Calculated properties

1. RbLiHgTe2 (space group #67): PBEsol V/N 33.3 Å³/atom
2. C11b Ti2Pd, [100] axis strained uniaxially by -2.25%: LDA V/N 15.0 Å³/atom; vs experiment: unstrained Ti2Pd (I4/mmm): volume = 16.00 Å³/atom (diffraction)
3. K2AgIrCl6 (space group #164): PBEsol V/N 27.0 Å³/atom
4. EuCo2Ge2 (space group #139): MACE-MPA-0 (machine-learned potential) V/N 17.0 Å³/atom
5. YCuSn (space group #129): r2SCAN V/N 22.0 Å³/atom
6. HfSe (space group #216): r2SCAN V/N 26.2 Å³/atom
7. tetrapalladium sulfide (Pd4S) (space group #114): r2SCAN V/N 14.9 Å³/atom
8. SnSTe (space group #216): HSE06 V/N 29.1 Å³/atom
9. YIn3Sc4Te4 (space group #107): PBEsol V/N 26.6 Å³/atom
10. BaAu2Ga2 (space group #139): vdW-DF-C09 V/N 22.9 Å³/atom
11. TlCdRhCl6 (space group P312), -1% biaxial strain in the (10-10) plane: PET-OMAD-S (machine-learned potential) V/N 27.2 Å³/atom
12. SrCaI2Br2 (space group #2): SevenNet-0 (machine-learned potential) V/N 37.3 Å³/atom
13. YPdAs (space group #186): optB88-vdW V/N 20.3 Å³/atom
14. Li2ZnCl2Br2 (space group #65): PBE0 V/N 21.1 Å³/atom
15. PdAl2Se4 (space group I-42m): r2SCAN V/N 23.9 Å³/atom
16. Hg5SSe4 (space group #139): vdW-DF-C09 V/N 21.9 Å³/atom